Comparing methods with experiment: Curie-Weiss temperature

Rb2MnCl6 (Fm-3m). In the lab it is -26 K (K2PtCl6 type). Calculations give -21 K with r²SCAN+U+rVV10, -21 K with r²SCAN+U+rVV10 fit to orders and -16 K with r²SCAN+U fit to orders.

NiCl2·6H2O (C2/m). Experiment gives -10 K (single crystal, magnetic susceptibility). Calculations give -6.4 K with r²SCAN+U+rVV10.

Sr2MnWO6 (P21/c). In the lab it is -71 K (double perovskite). Calculations give -56 K with r²SCAN+U.

rokühnite (FeCl2·2H2O). In the lab it is 5 K (along perpendicular to alpha axis (alpha in ac plane, 32° from c)) and 12 K (along alpha axis (in ac plane, 32° from c)). Calculations give 1.9 K with r²SCAN+U+rVV10.

CaFeSi2O6 (C2/c). Experiment gives 35 K (hedenbergite, monoclinic pyroxene, magnetic susceptibility). Calculations give 26 K with r²SCAN+U.

Ni3TeO6 (R3). Measurements give -49 K (from the magnetic susceptibility). Calculations give -31 K with r²SCAN+U.

TcCl4 (Pbca). Experiment gives -57 K (crude Curie-Weiss fit to three higher-temperature points, magnetic susceptibility) and 57 K. Calculations give -30 K with r²SCAN+rVV10.

rutile-type MnF2. In the lab it is -82 K (body-centred tetragonal), -97 K (fitted from 200 to 300 K, from the magnetic susceptibility) and -80 K. Calculations give -138 K with r²SCAN+rVV10 fit to orders, -65 K with r²SCAN+U and -65 K with r²SCAN+U fit to orders.

NaFeF4 (P21/c). In the lab it is -325 K (powder, fit above 450 K, magnetic susceptibility). Calculations give -280 K with r²SCAN+U.

K2MnO4 (Pnma). Measurements give -7 K. Calculations give 5.3 K with r²SCAN+U.

alpha-NiS (P63/mmc). Measurements give -3000 K (β, NiAs type, powder, approximate, fit 300-750 K, magnetic susceptibility). Calculations give -508 K with r²SCAN linear response and -509 K with r2SCAN.

rhombohedral CrBr3. Measurements give 51 K and 47 K (fit above about 100 K). Calculations give 76 K with r²SCAN+rVV10 fit to orders and 91 K with r²SCAN+U+rVV10.

CaRuO3 (Pnma). Measurements give -138 K (perovskite). Calculations give 674 K with r2SCAN.

α-FeSO4 (Cmcm). Experiment gives -30.5 K (orthorhombic). Calculations give -21 K with r²SCAN+U fit to orders and -31 K with r²SCAN+U.

α-MnS. Measurements give -465 K and -528 K (fcc Mn sublattice). Calculations give -679 K with r²SCAN+rVV10 fit to orders.

spinel HgCr2O4. In the lab it is -32 K (on a polycrystal). Calculations give 65 K with r²SCAN+U.